Crystal, Space group, System, Functional, Result, experiment
monoclinic CsLiHfZrS5, Cm, -, r2SCAN+rVV10, static εr 16, -
monoclinic Rb2ThO3, C2/m, temperature: 300, "Boltzmann equation in PET-OMat, on a structure that the potential relaxed and DFT didn't", "off-diagonal share of the lattice thermal conductivity at room temperature in an MLIP-based BTE calculation 19 %; four-phonon scattering fraction for heat-carrying phonons at room temperature (BTE, MLIP) 14 %; Λ50 at room temperature (phonon BTE, MLIP) 4.2 nm", -
rhombohedral KCoO2, R-3m, -, r2SCAN+rVV10, maximum zone-center phonon frequency without the nonanalytic correction 594 1/cm; strongest Raman mode frequency 489 1/cm; absolute Raman efficiency of the dominant line at wavenumbers greater than 50 cm⁻¹ 316.1 10⁻⁹ per cm and steradian; total Raman scattering efficiency above 50 cm⁻¹ (excluding LO modes) 353.9 10⁻⁹ per cm and steradian; integrated intensity of the dominant Raman line normalised to the sum over all lines above 50 cm⁻¹ (LO lines excluded) 89 %, -
orthorhombic TiO(OH)2, Amm2, -, r2SCAN+D4, net spin moment 0.0 Bohr magnetons per atom, -
inverse spinel Zn2SnO4, Imma, -, r²SCAN, me* 0.25 m_0, Zn2SnO4 (Fd-3m): electron mass = 0.23 m_e
orthorhombic K2SiP2, Ibam, -, r²SCAN, optical dielectric constant 5.04, -
orthorhombic ordered Mg0.75Zn0.25O, Cmmm, -, HSE, computed band gap Eg 5.3 eV, -
tetragonal CaCuBi2, P4/nmm, -, r2SCAN+rVV10, formation energy -0.4 eV per atom, -
RbClF, I4/mmm, -, r2SCAN+rVV10, largest Brillouin scattering figure of merit n⁷p²/ρv 418.5 10⁻⁹ m² s/kg; pressure coefficient of the mean refractive index 17.70 10⁻³ per GPa; stress-optical constant C_max 33.64 per TPa; maximum M2 (longitudinal acoustic mode) 16.3 10⁻¹⁵ s³/kg, -
hexagonal Sc5Tl3, P63/mcm, -, "r2SCAN, from the Fermi surface", ⟨ωp⟩ 1.61 eV, -
SnP2O4F5, P4/nnc, -, r2SCAN+rVV10, formation energy -2.5 eV per atom, -
hexagonal SrRhHgH, P-6m2, -, GGA-PBEsol, "e-ph-limited resistivity at room temperature, minimised over current direction 9.00 uOhm cm; ρ_max/ρ_min over crystal directions 1.13; resistivity due to phonon scattering at 77 K, calculated with Ziman's formula 1.73 uOhm cm; temperature coefficient of the phonon-limited resistivity at room temperature 0.41 % per K; electron mean free time in the Drude model at room temperature 23.8 fs; PBEsol plasma energy 4.59 eV", -
cubic CoNiBe2, Fm-3m, -, GGA-PBEsol, density ρ 6.64 g/cm³; electronic density of states at the Fermi level N(EF) 0.36 per eV per atom, -
monoclinic LiCaI3, C2/m, temperature: 300, "PET-OMAD, anharmonic (SCPH), static frequency at 300 K (on a structure that the potential relaxed and DFT didn't)", "lowest static optical phonon frequency at Γ (SCPH, ML potential, 300 K) 35 1/cm", -
monoclinic Li2CuO2, C2/m, -, r²SCAN, maximum local magnetic moment 0.64 Bohr magnetons; magnetization 0.00 T; E(lowest non-FM order) − E(FM) -7 meV per magnetic atom, "Li2CuO2 (Immm): ordered moment = 0.92 μB (for Cu, very low temperature), saturation moment per atom = 0.198 μB (single crystal, in a saturating field, 1.45 K, pulsed-field magnetization to 60 T)"
cubic perovskite CsMgCl3, Pm-3m, -, HSE, computed band gap Eg 5.5 eV, CsMgCl3 (P63/mmc): band gap = 8.5 eV